Simulation summary

r2SCAN meta-GGA gives CsMnTaS4 (No. 82) a volumetric mass density of 3.79 g/cm³ and an energy of cohesion of 4.64 eV per atom.

r²SCAN+U predicts that TlNiF6 (No. 2) (remark: the magnetic order is undecided) has a net magnetization of 0.12 Bohr magnetons per atom.

r²SCAN+U predicts that neltnerite (CaMn6SiO12) (remark: the magnetic order is undecided) has a net magnetization of 1.20 Bohr magnetons per atom.

GGA-PBE gives RbPF6 (No. 148) a net magnetization of 0.00 Bohr magnetons per atom.

r²SCAN+U predicts that FeCl3 (No. 167) has a volume per atom of 21.7 A^3/atom. When FeCl3 (R-3) is measured, the volume is 23.12 Å³/atom (diffraction).

r2SCAN meta-GGA predicts that LiTi2V2O6 (No. 12) has a decomposition energy ΔE_d (compound minus competing phases) of 9 meV per atom.

r²SCAN+U gives MnHAsO3 (No. 2) a site magnetic moment (max.) of 3.99 μ_B, a J_s of 0.00 T and an energy of the lowest non-ferromagnetic order relative to the ferromagnetic state of -8 meV per magnetic atom.

r2SCAN meta-GGA gives Zr2NH (No. 156) a volume per atom of 12.5 A^3/atom.

r2SCAN meta-GGA predicts that CuBr (No. 225) has a formation energy from the elements of -0.18 eV per atom. Measurements on CuBr (zincblende, F-43m) find a formation enthalpy of -105 kJ/mol, or -0.5441 eV/atom (298 K).

r2SCAN meta-GGA gives LiFe2Ga (No. 139) a volumetric mass density of 6.35 g/cm³, an energy of cohesion of 3.45 eV per atom and a density of states at the Fermi level of 0.407 per eV per atom.

the filling of voids (a learned potential's choice of filling) predicts that alpha-Na2MoO4 (element: Li) has a lithium atoms accommodated per host formula unit of 1.

r²SCAN+U gives NiRuSbO6 (No. 113) a net magnetization of 0.00 Bohr magnetons per atom.

r2SCAN meta-GGA predicts that Ca2LaRu (No. 62) has a formation energy from the elements of -0.16 eV per atom.

r²SCAN+rVV10 predicts that AgMg2AlS4 (No. 31) has a calculated electronic band gap of 3.16 eV.

r²SCAN+rVV10 predicts that Rb2CuInCl6 (Fmm2) has a net magnetization of 0.00 Bohr magnetons per atom.

r²SCAN+U predicts that FeO (No. 66) has a net magnetization of 0.00 Bohr magnetons per atom.